Simulation summary

1. NaLi2Bi (Fm-3m, No. 225): r2SCAN+rVV10 calculated density 4.91 g/cm^3, energy relative to competing phases -17 meV atom⁻¹, cohesion energy 2.33 eV per atom
2. Rb2Ba2FeNb3O12 (R3m, No. 160): PBEsol+U, of the electrons alone, at long wavelengths refractive index n 2.496, birefringence magnitude 0.006
3. ZnGa2ZrN4 (P3m1, No. 156): a fit to the RPA's screening (on r2SCAN's bands) screening wave vector 1.42 Å⁻¹
4. In2Ga2AsP3 (C2, No. 5): DFT-HSE06 net magnetic moment μ 0.0 μB/atom
5. BaSn2Te3 (P-3m1, No. 164), carriers: both: a model fitted to full electron-phonon transport (PBEsol, on bands fitted to HSE06's, with spin-orbit coupling) peak directionally averaged thermoelectric power factor for electrons, predicted by a model fit to full matrix elements 5.2 μW/(cm K²), p-type PF_max (averaged over directions, model fitted to full electron-phonon matrix elements) 4.8 μW/(cm K²)
6. Rb2WSeO6 (P213, No. 198), temperature: 300: Boltzmann equation in PET-MAD, on a structure that the potential relaxed and DFT didn't MLIP-BTE average phonon linewidth normalized by frequency at 300 K 20.74 %
7. La6AgIn3Te14 (P3, No. 143): DFT-r2SCAN net magnetic moment μ 0.0 μB/atom
8. CuNb3O8 (P21/c, No. 14): DFT-r2SCAN a-axis lattice thermal conductivity at 300 K (r2SCAN, phonon BTE) 1.90 W m-1 K-1, κph(300 K) parallel to b from the Peierls–Boltzmann equation at the r²SCAN level 2.55 W m-1 K-1, c-axis phonon thermal conductivity κph at T = 300 K (Boltzmann transport equation, r²SCAN meta-GGA) 1.68 W m-1 K-1, MFP below which phonons contribute 50% of κ_lat at 300 K (r²SCAN, BTE) 16.5 nm, average LTC at 300 K excluding isotope scattering, from r2SCAN Boltzmann transport calculations 2.01 W m-1 K-1, relative weight of four-phonon processes in the scattering of heat-conducting phonons at 300 K (r2SCAN Boltzmann transport) 11.1 %
9. Ir4Si5 (P21/m, No. 11): DFT-r2SCAN width of the energy window where the principal components of Re ε differ in sign 0.21 eV, C* value in CIELAB colour space 2, lightness L* 70, a* -2, CIE 1976 colour parameter b* -1, lowest plasma energy Ep over electric-field directions 2.14 eV
10. Hg2SiSe4 (I41/a, No. 88): DFT-HSE06 calculated VBM–CBM gap 2.4 eV
11. Ca3V2O8 (C2/m): DFT-HSE06 net magnetic moment μ 0.0 μB/atom
12. CdZn2TeI2Br2 (I-4m2, No. 119): r2SCANh calculated direct band gap 2.64 eV, calculated density 4.65 g/cm^3, energy relative to competing phases 28 meV atom⁻¹
13. A15 Nb3Os (Pm-3n): isotropic Eliashberg theory in r2SCAN Tc (iso. Eliashberg, r2SCAN) 1.7 K; vs observed: superconducting temperature 1.05 K
14. SnSi4 (Cmcm, No. 63): DFT-HSE06 calculated direct band gap 0.94 eV
15. Li2Sr5Ca10Si4S18 (P3m1, No. 156): DFT-HSE06 calculated VBM–CBM gap 1.5 eV
16. Pd3Pt5Se8 (Pmmm, No. 47): Boltzmann equation in r2SCAN (remark: without scattering by electrons) lattice thermal conductivity anisotropy ratio κ_max/κ_min at 300 K (BTE, r2SCAN) 1.53, lattice thermal conductivity along the least conductive direction at 300 K (BTE, r2SCAN) 16.08 W m-1 K-1, average κL at 300 K (BTE, r2SCAN) 19.88 W m-1 K-1, isotropically averaged lattice contribution to the thermal conductivity for a crystallite size of 50 nm at 300 K (DFT, r2SCAN) 7.4 W m-1 K-1
17. YSi8O (R-3m, No. 166), temperature: 300: Boltzmann equation in r2SCAN average κL at 300 K (BTE, r2SCAN) 32.09 W m-1 K-1, lattice thermal conductivity along the least conductive direction at 300 K (r2SCAN) 14.33 W m-1 K-1, lattice thermal conductivity anisotropy κ_max/κ_min at 300 K (r2SCAN) 2.9, mean relative phonon linewidth at 300 K (r2SCAN) 0.6 %, wave-like tunneling fraction of the lattice thermal conductivity at 300 K from the Boltzmann transport equation with r2SCAN 1.37 %
18. AlB4 (P6/mmm, No. 191): DFT-r2SCAN enthalpy of formation 0.1 eV per atom
19. BaPbHf2(BO3)4 (R-3, No. 148): DFT-r2SCAN enthalpy of formation -3.0 eV per atom
20. AgBe3AlO5 (R3m, No. 160): DFT-r2SCAN bulk elastic modulus 203 GPa
21. Sr3ON4 (I4/mmm, No. 139): r2SCAN+rVV10 maximum atomic magnetic moment μ_max 0.31 Bohr magnetons, magnetization 0.00 T, energy of the lowest non-ferromagnetic order relative to the ferromagnetic state -76 meV per magnetic atom
22. indium(II) sulfide (Pnnm, No. 58): a model fitted to full electron-phonon transport (PBEsol, on bands fitted to HSE06's) p-type PF_max (averaged over directions, model fitted to full electron-phonon matrix elements) 8.4 μW/(cm K²)
23. Rb2BaSnTe4 (P21212, No. 18), temperature: 300: DFT-HSE06 κL,c (300 K, BTE, HSE06) 0.22 W m-1 K-1
24. SnTaS2 (P63/mmc, No. 194): r2SCAN+rVV10 mean imaginary relative permittivity ε″ due to interband transitions in the 800–2500 nm range 10.9, mean absorption cross section per unit volume of a small sphere in water at wavelengths from 700 to 1350 nm 6.2 μm² per μm³, mean absorption cross section per unit volume of a small sphere in water at wavelengths from 400 to 700 nm 19.4 μm² per μm³